Calculated properties

Crystal  Symmetry  System  Method  Remark  Result  lab value
NbRu2Al  P4/mmm  -  LDA (VWN)  -  theoretical VBM–CBM gap 0.00 eV  -
LuOF  R-3m  -  GGA-PBEsol  -  softest optical mode frequency at q = 0 (negative if unstable) 98.09 1/cm; mean high-frequency relative permittivity 3.540; mean long-wavelength refractive index 1.881; refractive index difference ne − no -0.059  -
Mg3Cd3Zn2O8  Pmm2  -  GGA-PBE  -  cell volume per atom 11.3 Å³/atom  -
W2MoO9  P-3m1  uniaxial strain ∥ [0001]: -0.8%  GGA-PBEsol  doubtful: the gap is so narrow that the bands may be inverted  conduction-band effective mass 0.22 mₑ  -
RuIn3  P42/mnm  uniaxial strain ∥ [110]: +3%  GGA-PBE  -  lattice constant a 7.189 Å; cell parameter along the c axis 7.252 Å; D_calc 7.900 g/cm^3; nearest-neighbor distance averaged over all atoms 2.709 Å; smallest first-neighbour distance of ruthenium 2.686 Å; longest center-to-vertex distance in the Ru coordination polyhedron 3.204 Å  unstrained RuIn3 (P42/mnm): a = 7.003, c = 7.247 Å (diffraction)
bcc Ag  -  -  PET-OMat-S (machine-learned potential)  -  total energy with respect to the R-3m structure 21.70 meV atom⁻¹  -
GaAl2PAs2  P3m1  +0.75% biaxial strain in the (0001) plane  GGA-PBE  -  theoretical minimum vertical band gap 1.012 eV  -
Nb2MnB2  P4/mbm  in the ferromagnetic phase  GGA-PBE  -  D(E) averaged from about 0.2 eV below to about 0.2 eV above EF 0.526 states/eV per atom; spin polarization near the Fermi level 30.55 %; maximum local spin moment 0.440 μ_B  -